{"compound": "TiSiO₄ (titanium orthosilicate)", "space_group": "Cmmm, No. 65", "system": "+1.5% biaxial strain parallel to (010), zero out-of-plane strain", "method": "DFT (PBE)", "effective mass of electrons [mₑ]": 0.80}
{"compound": "MgZn3O4", "space_group": "P3m1", "system": "+2.4% biaxial strain in the (0001) plane", "experiment": "Mg0.25Zn0.75O (alloy, wurtzite, P63mc): band gap = 3.8 eV (film, 300 K, optical absorption)", "method": "DFT (r2SCAN)", "calculated bandgap energy [eV]": 1.62}